formula  symmetry  case  theory  volume [Å³ per atom]  measured
Sc3Ir2Ga  P4/mmm  -  vdW-DF3-opt1  16.9  -
rhombohedral Au₂In₃Sn  No. 160  -  DFT-PBEsol  23.7  -
Ba2SrMg2Sb4  C2/m  -  PET-OMAD-S (machine-learned potential)  32.8  -
rhombohedral Ti₂BTe  No. 166  -  WC  16.1  -
hexagonal CaCuP  No. 194  -  DFT (r2SCAN)  18.4  -
half-Heusler TiIrAs  F-43m  -  SCAN  16.7  -
trigonal Zr₃TiBi₂Sb₂  No. 156  -  PET-OMat-S (machine-learned potential)  25.3  -
K4CuP2S8  P-1  -  DFT (r2SCAN)  26.2  -
orthorhombic ZrS  No. 63  -  hybrid DFT (HSE06)  17.4  ZrS (P4/nmm): volume = 19.88 Å³/atom (diffraction)
rhombohedral ordered In₀.₂Al₀.₈N  No. 166  +1.6% biaxial strain in the (0001) plane  PET-OMat-S+D3(BJ) (machine-learned potential)  9.3  -
V2AlC  R-3m  -  PET-OMAD-S (machine-learned potential)  11.8  -
SrHfPd2  P4/mmm  -  DFT (r2SCAN)  21.7  -
orthorhombic RuPt  No. 59  -  DFT-PBEsol  14.2  -
cubic WNi₃  No. 221  -  MACE-MPA-0 (machine-learned potential)  12.0  -
monoclinic TaVGe₂Si₂  No. 12  -  MACE-MPA-0 (machine-learned potential)  14.7  -
tetragonal KNaSe  No. 129  -  GAM  30.8  KNaSe (Pnma): volume = 28.00 Å³/atom (diffraction)